With LAK, we obtain for tetragonal BaTiO3 (P4mm) (-1.5% biaxial strain in the (100) plane) a hole mass (harmonic mean over directions) of 1.226 m_e, an energy relative to the unstrained cell of 4.929 meV/atom and a mean in-plane stress, positive in tension of -3.820 GPa.
With HSE06@PBE, we obtain for HfGe2SiO8 (Cmmm) (+1.2% uniaxial strain along [010]) a calculated band gap of 4.15 eV.
With PET-OMat-S (machine-learned potential), we obtain for HfPtSi2 (Pmc21) (-1.2% biaxial strain in the (010) plane) a volume of 16.4 Å³ per atom.
Calculations on AlCuMo3Nb3 (No. 146) with MACE-MPA-0 (machine-learned potential) yield an elastic constant C44 of 112.4 GPa.
With PBE, we obtain for GeSi5C6 (No. 156) (uniaxial [11-20] strain of +1.5%) a hole mass (harmonic mean over directions) of 0.596 m_e.
When KBr (Fm-3m) is measured, the highest zone-centre phonon is 115 cm⁻¹ (film, far-infrared transmission). With PBEsol, we obtain for potassium bromide (No. 221) (remark: without LO-TO splitting) a highest zone-center phonon of 92 cm⁻¹.
Calculations on CdZnS2 (P63mc) (-1% biaxial strain in the (10-10) plane) with LDA yield a calculated smallest direct gap of 1.455 eV.
With PBEsol, we obtain for 2H-CuInO2 (P63/mmc) (-0.8% biaxial strain in the (11-20) plane) a lattice constant a of 3.298 Å, a lattice constant c of 11.45 Å, a density of 6.429 g/cm³, a mean distance to the nearest neighbour of 1.904 Å, a shortest distance from In to its first shell of neighbours of 2.171 Å and a longest distance from In to its first shell of neighbours of 2.184 Å.
Calculations on CuCeSrO4 (No. 107) with SevenNet-l3i5 (machine-learned potential) yield a lowest optical phonon at the zone centre (negative if imaginary) of -120.4 cm⁻¹.
With PBE, we obtain for SnPbO2 (No. 160) (+3% (0001) biaxial strain) an energy relative to the unstrained cell of 7.835 meV/atom and a mean in-plane stress, positive in tension of 1.987 GPa.
Calculations on Ni2GeSi (No. 4) with LDA yield a formation energy of -0.35 eV per atom.
With PBE, we obtain for Ga2AlN3 (P3m1) (+1% biaxial strain in the (0001) plane) an electron effective mass of 0.21 electron masses.
With PBE, we obtain for K2WCuF6 (Fm-3m) a largest spin moment on one atom of 0.000 μB.
Calculations on Ir2Pd2GeSi (No. 187) with MACE-MPA-0 (machine-learned potential) yield a formation energy of -0.18 eV per atom.
With PBE, we obtain for MgZnSe2 (P3m1) (+1% uniaxial strain along [1-100], other dimensions held) a calculated band gap of 1.50 eV.
With HSE03, we obtain for TiZrSr2O6 (No. 99) a calculated band gap of 3.21 eV.